| crystal | space group | system | functional | remark | volume [Å³ per atom] | observed |
|---|---|---|---|---|---|---|
| NiPt2Ta | I4/mmm, tetragonal | - | r2SCAN+rVV10 | - | 14.4 | - |
| AgAu4In | Cmmm, orthorhombic | - | DFT-PBEsol | - | 17.6 | - |
| CoPdMnNi | P3m1 | 3 + 3 superlattice | SevenNet-l3i5 (machine-learned potential) | - | 12.2 | - |
| TiNb | P-3m1 | 4 + 4 superlattice | PET-MAD-S 1.6 (machine-learned potential) | - | 18.1 | - |
| Nb3Sb | Pm-3n, cubic | - | OFR2 | - | 18.1 | volume 18.24 Å³/atom (diffraction) |
| CuV5 | P4/mmm, tetragonal | - | DFT-HSE06 | - | 12.9 | - |
| ordered Mo0.5W0.5Ni3 | P4/mmm, tetragonal | 1/1 SL | DFT-PBEsol | - | 11.7 | - |
| CoIr2Mn | P4/mmm, tetragonal | - | r2SCAN+rVV10 | doubtful | 13.1 | - |
| Cd4SeTe3 | P3m1 | - | DFT-r2SCAN | - | 33.6 | - |
| TaNbS4 | P3m1 | 4 + 4 superlattice | rVV10 | - | 19.7 | - |
| Al3Ni2 | I4/mmm, tetragonal | - | DFT-r2SCAN | - | 12.5 | - |
| ordered Cr2Mn3Al0.5In0.5 | P4/mmm, tetragonal | 1/1 SL | SOGGA | - | 11.5 | - |